Computed values

| compound | space group | case | theory | remark | result | measured |
|---|---|---|---|---|---|---|
| EuSrZr2O6 | Cmmm | - | PBE+U | - | lattice constant a 8.224 Å; lattice constant b 8.230 Å; lattice constant c 4.209 Å | - |
| TaNbO5 | Pm | - | PET-OMat-S (machine-learned potential) | - | volume 14.3 Å³/atom | - |
| La2Ag4TlCd | P4/mmm | - | GGA-PBEsol | - | volume 22.6 Å³/atom | - |
| AlB5As6 | Amm2 | - | PBE+D3(BJ) | - | volume 18.5 Å³/atom | - |
| GeSi5 | I-4m2 | - | GFN1-xTB (tight binding) | without LO-TO splitting | highest zone-center phonon 440 cm-1 | - |
| La2LuCr3O9 | P63cm | - | PBE+U | - | magnetic moment 0.00 μB/atom | - |
| Ba3SrZr2Nb2O12 | I4mm | +1% uniaxial strain along [001] | GGA-PBEsol | - | mean transverse strain -0.203 % | - |
| ZrMoS4 | P-6m2 | - | PBE+D3(BJ) | doubtful | density of states within about 0.2 eV of the Fermi level 0.178 states/eV per atom | - |
| Ge4SeTe3 | C2/m | at 2 GPa | r²SCAN | - | longest distance from Se to its first shell of neighbours 2.841 Å; change in volume -3.307 % | - |
| BaLaFe2O6 | Fm-3m | spins alternating (111) planes | LAK | - | density of states within about 0.2 eV of the Fermi level 0.322 states/eV per atom; largest spin moment on one atom 3.686 μB | - |
| GeBi2S2Te2 | R3m | - | DFT-LDA | - | formation energy -0.09 eV/atom | - |
| Sn6SSe5 | C2/m | - | PET-OMat-S (machine-learned potential) | - | volume 27.3 Å³/atom | - |
| Al4Sb3P | Amm2 | Ima2 order | SevenNet-0 (machine-learned potential) | - | volume 27.4 Å³/atom | - |
| Sn3CdZnSe5 | Cm | - | GGA-PBE | doubtful: the gap is so narrow that the bands may be crossed or inverted | calculated band gap 0.10 eV | - |
| TiNbO4 | P21 | - | r²SCAN | - | magnetic moment 0.17 μB/atom | - |
| Ba2MnFeO6 | P4/mmm | +3% biaxial strain in the (001) plane | GGA-PBEsol | doubtful | energy relative to the unstrained cell 17.66 meV/atom | - |
| CaGa2ZrO6 | R32 | - | GGA-PBE | - | calculated band gap 3.53 eV | - |
| beta-NaFeO2-type MgSiN2 | - | -2% uniaxial strain along [100] | GGA-PBE | - | calculated smallest direct gap 4.492 eV | MgSiN2 (Pna21): smallest direct gap = 6.35 eV (film, optical transmittance) |
| PbHfO2S | P4/mmm | - | RPBE | - | calculated band gap 1.41 eV | - |
| Zr4Al2CO | P312 | - | MACE-MPA-0 (machine-learned potential) | - | shear modulus (Hill average) 67.18 GPa; Young's modulus (Hill average) 170.3 GPa; highest zone-centre vibration of the computed cell 556.5 cm⁻¹; energy relative to the P-3m1 order -30.56 meV/atom | - |
| PdSb | P63/mmc | started as wurtzite | LDA (VWN) | doubtful: it includes the strain energy of another functional's geometry | energy relative to the P63/mmc structure 327.8 meV/atom | - |
| NbW3Se8 | Imm2 | at 6 GPa | PBE+D3(BJ) | - | lattice constant a 3.255 Å; lattice constant b 24.17 Å; lattice constant c 5.640 Å; density 9.554 g/cm³; mean distance to the nearest neighbour 2.521 Å; shortest distance from Se to its first shell of neighbours 2.516 Å | - |
| Fe4Co5Pd | Cmmm | - | GGA-PBEsol | - | density of states within about 0.2 eV of the Fermi level 0.942 states/eV per atom; spin polarisation near the Fermi level -63.20 %; largest spin moment on one atom 2.587 μB | - |
| MnAl2Te4 | Fmm2 | -1.6% biaxial strain in the (001) plane | GGA-PBEsol | - | longest distance from Te to its first shell of neighbours 2.662 Å | - |
| LaScO3 | P3m1 | - | GGA-PBE | - | calculated band gap 3.59 eV | LaScO3 (Pnma): band gap = 6.0 eV (onset of optical conductivity) |
| WMn | Cmmm | - | GGA-PBE | - | magnetic moment 0.66 μB/atom | - |
| SnZnSe2 | P4mm | at 2 GPa | PBE+D3 | - | density of states within about 0.4 eV of the Fermi level 0.274 states/eV per atom | - |
| IrPt2 | Immm | - | revTPSS | doubtful: the average over energy may be far from the value at the Fermi level itself, and can even change the other way | density of states within about 0.2 eV of the Fermi level 1.706 states/eV per atom | - |
| GaP | I-4m2 | - | MS2 | - | volume 16.3 Å³/atom | GaP (F-43m): volume = 20.24 Å³/atom (diffraction) |
| CoNiGeSi | P21 | -1.5% biaxial strain in the (010) plane | GGA-PBE | - | longest distance from Si to its first shell of neighbours 2.857 Å; strain normal to the (010) plane 1.639 % | - |
| Nb6CN2 | P-31c | - | DFT-LDA | doubtful: it includes the strain energy of another functional's geometry | formation energy -1.11 eV/atom | - |
| TaMoCo2 | Cmmm | - | revTPSS | - | volume 13.1 Å³/atom | - |